First-principles data

At the HSE12s level, UBi2 (Pnma) shows a theoretical bandgap of 0.00 eV. Experiment gives UBi2 (P4/nmm) a band gap of 0 eV (a metal, no gap).
According to hybrid DFT (HSE06), InScSe₂ (P4/mmm) has a theoretical bandgap of 0.00 eV.
According to hybrid DFT (HSE06), RbYBiH (R3m) has a theoretical bandgap of 2.33 eV.
According to hybrid DFT (HSE06), SrLiAs (P6₃/mmc) has a theoretical bandgap of 1.91 eV.
According to DFT-PBEsol, V₃Ru₃Ga₂ (R3m) has a theoretical bandgap of 0.00 eV.
According to hybrid DFT (HSE06), BaIrO₂ (Cmcm) (+2% biaxial strain in the (010) plane) has a theoretical bandgap of 0.00 eV.
According to r²SCAN+rVV10, Ru₁₁Si₅ (Pm3̄m) has a theoretical bandgap of 0.00 eV.
According to DFT-PBEsol, Ti₄N₃ (I4/mmm) (at 5 GPa) has a theoretical bandgap of 0.00 eV.
According to rSCAN, Re₂GaC (P6̄m2) has a theoretical bandgap of 0.00 eV.
According to r²SCAN+SOC, Ti₅Al₂CN₂ (R3̄m) has a theoretical bandgap of 0.00 eV.
According to mBEEF, Mg2Au2Ga (Immm) (+3% biaxial strain in the (010) plane, other dimensions held) has a theoretical bandgap of 0.00 eV.
According to r²SCAN0, AuCuBr₆ (R3̄) (remark: doubtful) has a theoretical bandgap of 0.98 eV.
At the hybrid DFT (HSE06) level, Ag₂HgGeS₂Te₂ (Aem2) shows a theoretical bandgap of 1.01 eV.
According to hybrid DFT (HSE06), rock-salt MgS (Fm-3m) has a theoretical bandgap of 3.82 eV.
At the TM level, CdAlCl5 (Immm) shows a theoretical bandgap of 2.00 eV.
According to HISS, TiWS₃Se (R3m) has a theoretical bandgap of 0.00 eV.